Calculated properties

tetragonal ZrOS [P4/nmm]
functional: HISS+SOC
calculated electronic band gap: 2.0 eV

ordered YSe₀.₇₅S₀.₂₅ [Pm3̄m]
functional: DFT-LDA
cell volume per atom: 22 Å³/atom

CsKLi2ZrTe4 [P2]
functional: GGA-PBEsol
remark: doubtful
effective mass of electrons: 1.04 m₀

MnFe2Ga [Fm-3m]
functional: HSE
remark: not the ground state; doubtful
lowest optical phonon frequency at Γ (imaginary shown as negative): -106.2 cm⁻¹

ordered Ti₁.₅Hf₀.₅Cu [P4/mmm]
functional: PET-OMat-S (machine-learned potential)
ΔE_f: 0.0 eV atom⁻¹

FeGe₂ (iron digermanide) [I4/mcm]
functional: LAK
DOS within ~0.2 eV of E_F: 0.331 states/eV per atom
spin polarization ratio near the Fermi energy: 12.60 %
maximum spin magnetic moment on a single atom: 2.272 μ_B
experiment: ordered moment 1.2 μB (for Fe)

Co₂AlGe₂ [P3̄m1]
functional: GGA-PBEsol
cell volume per atom: 13 Å³/atom

Nb₂Tl [I4/mmm]
functional: PBEsol+SOC
DOS within ~0.2 eV of E_F: 0.880 states/eV per atom
mean Fermi speed: 3.114 10⁵ m/s

YTlGeBr₆ [P312]
functional: GGA-PBEsol
remark: without LO-TO splitting
ω_max(Γ): 199 cm⁻¹

YPd₅Sn [P4/mmm]
functional: WC
DOS within ~0.2 eV of E_F: 0.181 states/eV per atom

Ta₃Ga [Pm3̄n]
functional: MS-B86bl
ΔE_f: -0.1 eV atom⁻¹

Ca₃RhC₄ [C2/m]
functional: r²SCAN
cell volume per atom: 16 Å³/atom

δ-Pd₂Al₃
functional: HISS
calculated electronic band gap: 0.0 eV

CuSnF₆ [P1̄]
functional: GGA-PBEsol
cell volume per atom: 14 Å³/atom
experiment: volume 13.44 Å³/atom (diffraction)

Ag₂GaBO₄ [I4̄]
functional: GGA-PBEsol
calculated minimum direct band gap: 0.688 eV

Mg3Cd3Se2Te4 [P3m1], +0.5% biaxial strain in the (0001) plane
functional: RS-DDH
calculated electronic band gap: 2.0 eV